Simulation summary

| Formula | Symmetry | System | Theory | Remark | Result | measured |
|---|---|---|---|---|---|---|
| LiVSe2 | R3m, rhombohedral | - | LDA | - | hole mass (harmonic mean over directions) 1.245 m_e | - |
| Hg2Cd4S3Se3 | P3m1, trigonal | - | HSE06 | - | electron effective mass 0.10 m_e | - |
| Mg2Zn3Te2O3 | P1 | - | optB86b-vdW | - | theoretical band gap 0.5 eV | - |
| chalcopyrite CuGaS2 | I-42d | - | PET-OMAD-S (machine-learned potential) | - | formation energy -0.6 eV/atom | - |
| Sc2Fe2CoAl | C2/m, monoclinic | (100) biaxial strain, ε∥ = +2%, ε⊥ = 0 | r2SCAN | - | density of states within about 0.2 eV of the Fermi level 0.635 states/eV per atom; spin polarisation near the Fermi level -9.81 %; largest spin moment on one atom 2.301 μB | - |
| Ce2S2Te | I4/mmm, tetragonal | - | LDA | - | magnetic moment 0.4 μB/atom | - |
| CsZnP | P-6m2 | -2.4% uniaxial strain along [1-100], other dimensions held | HSE06 | - | mean distance to the nearest neighbour 2.802 Å; shortest distance from Cs to its first shell of neighbours 3.722 Å; longest distance from Cs to its first shell of neighbours 4.129 Å | - |
| Ti2Mo8AlNi | P-1, triclinic | - | r2SCAN | - | density 8.617 g/cm³; mean distance to the nearest neighbour 2.624 Å; lattice constant a 5.053 Å; lattice constant b 6.372 Å; lattice constant c 6.846 Å; mean distance from the Ti site to its 14 nearest neighbours 2.902 Å | - |
| Ge2Zn2STe3 | P4/mmm | - | SevenNet-0 (machine-learned potential) | - | volume 24 Å³/atom | - |
| La4PtO8 | Cmmm | - | PBEsol | - | formation energy -2.8 eV/atom | - |
| NaScSn2O6 | R3, rhombohedral | - | PBEsol | without LO-TO splitting | highest zone-center phonon 686 cm-1 | - |
| C10H14FeN4O12 | P-1, triclinic | at 2 GPa | rVV10 | - | lowest optical phonon at the zone centre (negative if imaginary) 65.66 cm⁻¹ | - |
| Fe5Ge2 | Ibam, orthorhombic | - | PBEsol+DMFT | - | largest lasting moment of a d shell in the paramagnet 2.070 μB; largest instantaneous moment of a d shell 2.451 μB | - |
| As4S5 | P21/m | - | HSE06+D3 | - | lattice constant a 7.382 Å; lattice constant b 8.251 Å; lattice constant c 8.129 Å; density 3.144 g/cm³; mean distance to the nearest neighbour 2.239 Å; β of the conventional cell 101.1 ° | a = 7.98, b = 8.1, c = 7.14 Å (X-ray diffraction, on the paper's own axes), density = 3.41 g/cm³ (uzonite, from X-ray cell) |
| BaCaSb | P4/nmm, tetragonal | - | PBEsol | - | density of states within about 0.2 eV of the Fermi level 1.613 states/eV per atom | - |
| RbTe | P-62m | at 0.5 GPa | r2SCAN | - | theoretical smallest direct gap 1.227 eV | - |